First-principles data

1. BiPS4 (bismuth thiophosphate) (Ibca, No. 73), on the r2SCAN+rVV10 structure: DD-RSH-CAM with spin-orbit coupling computed band gap 2.16 eV
2. B1 sodium iodide: vdW-DF3-opt2 longitudinal sound speed 2.87 km/s, transverse sound velocity v_t 1.64 km/s, Debye temperature 167 K [observed: longitudinal speed of sound 2.72 km/s (298 K), transverse speed of sound 1.518 km/s (NaCl structure, polycrystal, derived from elastic constants and density, VRH average), Debye temperature 165 K (calorimetric)]
3. Cu6Sn5 (C2/c, No. 15): B3LYP shear modulus (isotropic average) 29.0 GPa, orientation-averaged Young's modulus 76.2 GPa, aggregate Poisson's ratio 0.316, c11 121 GPa, c12 46.8 GPa, c13 47.0 GPa [observed: shear modulus 32.68 GPa (293 K, from Young's modulus and Poisson's ratio measured in compression), Young's modulus 130 GPa (nanoindentation), Poisson's ratio 0.31 (ultrasonic pulse-echo)]
4. ZnSeO3 (zinc selenite) (Pbca, No. 61): AM05 unit-cell parameter a 6.267 Å, cell parameter along the b axis 11.884 Å, cell parameter along the c axis 7.469 Å [observed: a = 6.225, b = 11.976, c = 7.188 Å (diffraction, on the paper's own axes)]
5. paraguanajuatite (bismuth selenide): HSE06+D3 mean atomic volume 27.2 A^3/atom [observed: volume 28.38 Å³/atom (diffraction)]
6. ThOS (thorium oxysulfide) (P4/nmm, No. 129): BLYP unit-cell parameter a 4.033 Å, cell parameter along the c axis 6.913 Å [observed: a = 3.973, c = 6.733 Å (PbFCl type, single crystal)]
7. alpha-cobalt orthosilicate: r2SCAN+U shear modulus (isotropic average) 64.9 GPa, orientation-averaged Young's modulus 170 GPa, aggregate Poisson's ratio 0.311, c11 201 GPa, c12 102 GPa, c13 105 GPa [observed: shear modulus 62 GPa (olivine, single crystal, 298 K, Hill average of single-crystal constants, resonance), Poisson's ratio 0.317 (300 K, isotropic aggregate average, from elastic constants)]
8. hexagonal titanium diboride: rVV10 unit-cell parameter a 3.032 Å, cell parameter along the c axis 3.238 Å [observed: a = 3.03, c = 3.22 Å (hexagonal)]
9. chalcopyrite zinc germanium phosphide (I-42d, No. 122), on the r2SCAN structure: CAM-B3LYP computed band gap 4.49 eV [observed: band gap 2.0 eV (single crystal, absorption edge and electroreflectance)]
10. ZrCl3 (zirconium trichloride) (P63/mcm, No. 193): r2SCANh heat of formation -2.08 eV per atom [observed: ZrCl3 (phase not stated): formation enthalpy -179 kcal/mol (single crystal, 298.15 K)]
11. LiAl(PO4)(OH) (P-1, No. 2): PBE unit-cell parameter a 5.083 Å, cell parameter along the b axis 5.258 Å, cell parameter along the c axis 7.125 Å, unit-cell parameter α 106.53 °, angle β between lattice vectors a and c 109.15 °, γ 98.06 ° [observed: a = 5.18, b = 7.15, c = 5.04 Å (triclinic montebrasite, structure determination from earlier work, on the paper's own axes)]
12. C-type lutetium oxide: rVV10 heat of formation -3.73 eV per atom [observed: formation enthalpy -1878.2 kJ/mol (cubic, 298 K)]
13. α-calcium: r2SCAN mean atomic volume 43.1 A^3/atom [observed: volume 43.93 Å³/atom (298 K, diffraction)]
14. Ba3Cr2O8 (barium chromate(V)) (R-3m, No. 166): revPBE net magnetic moment μ 0.15 Bohr magnetons per atom
15. 1T-zirconium disulfide (P-3m1, No. 164): PBE0 (remark: the highest of several in any direction) ω_LO(Γ) 359 cm-1
16. Na3Sn2ClF6 (R-3c, No. 167): HSE06 mean atomic volume 17.7 A^3/atom